{"compound": "Ga2AuPt2", "space_group": "P4/mbm", "system": "(100)-oriented surface, slab thickness = 3.7 Å", "method": "PBEsol", "E_surf [J m⁻²]": 1.6}
{"compound": "shandite Pb2Ni3S2", "system": "Ga substitutional on Ni, substitution level 1/12", "method": "r²SCAN", "remark": "doubtful", "substitution energy E_sub [eV]": 1.2}
{"compound": "Ga4CuNi2Y", "space_group": "R-3m", "system": "(11-20)-oriented surface, slab thickness = 6.1 Å", "method": "r2SCAN+rVV10", "E_vac − EF [eV]": 4.4}
{"compound": "Zn2MgO3", "space_group": "C2221", "method": "HISS", "theoretical electronic band gap [eV]": 4.2, "experiment": "Zn2MgO3 (alloy, P63mc): band gap = 3.99 eV (film, optical transmission)"}